Simulation summary

Within PET-OMat-S (machine-learned potential), Ga2Rh3Mo (P4/mmm, #123) is found to have a bulk modulus of 205 GPa.
When CdGeP2 (I-42d) is measured, the volume is 22.15 Å³/atom (diffraction). chalcopyrite CdGeP2 was studied in PET-OMAD-S (machine-learned potential), where its volume equals 22.1 Å³/atom.
Within r2SCAN meta-GGA, Ga2SSe2 (Imm2) is found to have a volume of 24.3 Å³/atom.
Within SG4, AlSrSi2 (P-3m1, #164) (constrained to the LaAlSi2 lattice) (remark: doubtful: this method may have relaxed the cell to another structure than the given one) is found to have a density of states within about 0.2 eV of the Fermi level of 0.312 states/eV per atom.
Within PBEsol+D3, ordered In0.5Ga0.25Al0.25Sb (R3m, #160) is found to have a formation energy of -0.08 eV/atom.
Within DFT (PBEsol), BiPdBaO6 (P312, #149) is found to have a formation energy of -1.15 eV/atom.
Within DFT (PBEsol), Mg3Pb3Se5Te (P3m1, #156) is found to have a mean electronic relative permittivity of 7.059 and a long-wavelength refractive index (mean over directions) of 2.657.
Within DFT (PBEsol), NbRhGe (F-43m) (remark: without LO-TO splitting) is found to have a highest zone-center phonon of 247 cm-1.
Within TM, AgTi2 (I4/mmm, #139) (uniaxially strained by -0.5% along [001]) is found to have a calculated band gap of 0.00 eV.
Sc4Pd4Ag3Au (Imm2) was studied in DFT (PBEsol), where its density of states within about 0.4 eV of the Fermi level equals 0.545 states/eV per atom, its highest zone-centre vibration of the computed cell equals 244.2 cm⁻¹ and its energy of mixing from ScPdAg and ScPdAu in the I4mm structure equals -3.762 meV/atom.
Zn5Ni (R32, #155) was studied in HSE06 hybrid DFT, where its volume equals 13.6 Å³/atom.
Within SevenNet-0 (machine-learned potential), Ba2SnF6 (Immm) is found to have a bulk modulus of 61 GPa.
Within DFT (PBEsol), Cs2TlInCl4 (P2/m) is found to have an elastic Debye temperature of 128.6 K.
Mo2Sn3Ge (Fmm2) was studied in HSEsol, where its calculated band gap equals 0.00 eV.
In experiments on Ti2La2O7 (P21), the optical gap is 4.0 eV. Within M06-SX, Ti2La2O7 (C2/m, #12) is found to have a calculated band gap of 6.00 eV.
Within BEEF-vdW, BeCuAgSiS4 (I-4) is found to have an electron effective mass of 0.28 m_e.
Within DFT (PBEsol), Hf3Ba4O10 (I4/mmm, #139) (+0.75% [100]/[001] shear strain) is found to have a calculated band gap of 3.57 eV.
Cr3Mo2WB6 (C2) was studied in MACE-MPA-0 (machine-learned potential), where its volume equals 9.3 Å³/atom.
Within DFT (PBEsol), Cd2HgZnS3Se (Pm) is found to have a hole mass (harmonic mean over directions) of 0.195 m_e, a shear modulus (Hill average) of 18.88 GPa, a Young's modulus (Hill average) of 51.35 GPa, a highest zone-centre vibration of the computed cell of 302.0 cm⁻¹, an energy of mixing from Cd3ZnS3Se and Hg3ZnS3Se in the Pm structure of 2.432 meV/atom and a Poisson's ratio (Hill average) of 0.360.
Within r2SCAN meta-GGA, SnCoFeCr (F-43m, #216) (remark: doubtful: the cells may be in different spin or electronic states, so their differences needn't come from the stated change) is found to have a volume of 14.1 Å³/atom.
Within DFT (PBEsol), InMg2Sr (F-43m, #216) is found to have a calculated band gap of 0.00 eV.
Ga4SeS3 (Cm) was studied in HSE06+D3(BJ), where its bulk modulus equals 40 GPa.
In4ScLuS8 (C2/m, #12) (-3% (010) biaxial strain, out-of-plane dimension fixed) was studied in HISS, where its calculated band gap equals 0.00 eV.
Within CHGNet 0.3.0 (machine-learned potential), BeZnSe2 (I-42d, #122) (+3% [110]/[001] shear strain) is found to have an energy relative to the unstrained cell of 1.303 meV/atom and a shear stress of 0.698 GPa.